Simulation summary

compound; symmetry; system; experiment; functional; volume per atom [Å^3/atom]
H2HgNCl; Pmma; -; -; LDA; 13.8
Zn5CdTe6; P-4m2; -; -; PBEsol; 28.9
scandium sesquiselenide; Immm; -; -; r²SCAN; 24.6
CaMgO2; R-3m; (0001) biaxial strain, ε = -0.8%; -; r²SCAN+D3(BJ); 11.2
antiferroelectric potassium cyanide; -; -; -; optB88-vdW; 21.8
GaCo2Ge; Fm-3m; (001) biaxial strain, ε = +3%; -; r²SCAN; 12.2
Pt2Pd2Ge; Pm; -; -; r²SCAN; 15.9
tetragonal perovskite barium titanium oxide; -; -; volume 12.81 Å³/atom (298 K, diffraction); r²SCAN; 13.0